TPSS run on Pb4Mg2Se5Te (P-3m1), (11-20) biaxial strain, ε = +1.2% finished: calculated minimum vertical band gap = 0.573 eV
HSE06+D3 run on C3H3BrN2O3 (P21/m), -1% biaxial strain in the (001) plane finished: calculated minimum vertical band gap = 4.271 eV, strain energy = 0.418 meV per atom, mean in-plane stress (negative in compression) = -0.160 GPa
DFT-PBEsol run on KNaCdSnS4 (I-4), strained +0.75% in shear between [100] and [001] finished: calculated minimum vertical band gap = 1.919 eV
DD-RSH-CAM run on As2S2Se (R3m) finished: calculated minimum vertical band gap = 1.096 eV
DFT-PBEsol run on Ba2TiSnO6 (P4/mmm) finished: calculated minimum vertical band gap = 2.065 eV
GW (G0W0 from r²SCAN) run on Ba2HfOS3 (Immm), (001) biaxial strain, ε = -0.5% finished: calculated minimum vertical band gap = 3.054 eV
hybrid DFT (HSE06) run on Ca3BeN2O (P4/mmm) finished: calculated minimum vertical band gap = 2.370 eV, directionally averaged hole effective mass (harmonic mean) = 0.727 m_e, arithmetic mean of the Voigt and Reuss shear moduli = 49.43 GPa, Young's modulus (Voigt–Reuss–Hill average) = 127.0 GPa, c11 = 193.0 GPa, c12 = 38.79 GPa
HSEsol run on SRO (P2_1/m) finished: calculated minimum vertical band gap = 1.530 eV, directionally averaged hole effective mass (harmonic mean) = 0.950 m_e, arithmetic mean of the Voigt and Reuss shear moduli = 79.83 GPa, Young's modulus (Voigt–Reuss–Hill average) = 204.2 GPa, Hill-averaged Poisson ratio = 0.279, vL (polycrystal) = 6.320 km s⁻¹; vs lab value: SrRuO3 (Pnma): shear modulus 60.1 GPa (sound velocities), Young's modulus 161 GPa (sound velocities), Poisson's ratio 0.343 (polycrystal, 97% dense, ultrasonic pulse-echo), longitudinal speed of sound 6.312 km/s (polycrystal, 295 K, experimental column of Table IV)
MN12-SX run on Sb2AsS2 (C2/m), +1.5% biaxial strain in the (100) plane finished: calculated minimum vertical band gap = 1.071 eV
HSEsol run on RbInBiH (P3m1) finished: calculated minimum vertical band gap = 0.476 eV, directionally averaged hole effective mass (harmonic mean) = 0.080 m_e
hybrid DFT (HSE06) run on Fr4K2ICl5 (P-3m1), at p = 2 GPa finished: calculated minimum vertical band gap = 4.486 eV, directionally averaged hole effective mass (harmonic mean) = 1.556 m_e
hybrid DFT (HSE06) run on K2AuCuSe2 (C2/m), (010) biaxial strain, ε = -1.5% finished: calculated minimum vertical band gap = 2.384 eV, strain energy = 2.835 meV per atom, mean in-plane stress (negative in compression) = -0.858 GPa